Calculated properties

[LDA] Ti2MoC2Si [P63mc]: density of states N(E) averaged over approximately EF ± 0.4 eV = 0.373 states/eV per atom
[HISS] AlSb [Cm], (010) surface, 8.0 Å film: work function = 4.6 eV; vs measured: AlSb (zincblende, F-43m): work function 4.86 eV
[LDA] monoclinic SnGeS₃ [P2₁/c]: computed band-gap energy = 1.3 eV; vs measured: band gap 2.23 eV
[LDA] cubic InAgAuCa (110) [F4̄3m], 9.8 Å film: work function = 3.5 eV
[PET-OMAD-S (machine-learned potential)] hexagonal GaRu₃ [P6₃/mmc]: highest Γ-point phonon frequency of the simulation cell = 255.0 cm⁻¹
[WC] FeF2 [C2/m] (remark: not the ground state): magnetization M = 1.3 μB per atom; vs measured: FeF2 (amorphous): saturation moment per atom 1.3 μB (film, approximate; saturated at high field, below 21 K, magnetization)
[GGA-PBEsol] orthorhombic HgCd₂S₂Se (100) [Cmc2₁], 12.6 Å film: CBM depth below vacuum = 4.7 eV
[r²SCAN] monoclinic Pb₄O₂SBr₂ (010) [C2/m], 4.1 Å film: computed direct gap Eg,dir = 2.613 eV
[PBEsol+DMFT] orthorhombic Ni₃Co₄ [Immm]: computed band-gap energy = 0.0 eV
[GGA-PBEsol] BaY3Ru, (001) film, about 13 Å thick (on the ordered crystal's own axes), with Sr for the outermost Ba: average nearest-neighbor distance = 2.900 Å, distance between the outermost atomic planes = 11.25 Å, distance from a substituted site to the nearest host atom in the film = 3.861 Å
[r²SCAN] In3GaAl3P7 [R3m], Sn substituting for In (site 1 of 3), 1 in 9: lattice parameter a = 3.994 Å, c-axis lattice parameter = 69.22 Å, mean dopant-site bond length (CN = 4) = 2.573 Å, lattice volume change on a per-atom basis = 0.462 %
[GGA-PBEsol] tetragonal NiCo₃Fe₃ [I4mm]: bulk modulus B = 209 GPa
[LDA] rhombohedral ZrSnBr₆ [R3̄]: conduction-band effective mass = 0.52 m_e
[ωB97X] KAg3ZrSe4 [P-43m], Cd substituting for Ag, 8.33% Cd (remark: doubtful: the cells may be in different spin or electronic states, so their differences needn't come from the stated change): computed largest energy gap near the Fermi level = 2.830 eV, computed E_LUMO − E_HOMO = 2.830 eV
[TASK] monoclinic AlCuTe₂ [Pm], free-standing 2D crystal, 1 layer: CBM depth below vacuum = 2.4 eV
[GGA-PBEsol] cubic Cs₂GeBr₆ [Fm3̄m] (remark: without LO-TO splitting): highest Γ-point phonon frequency = 218 cm⁻¹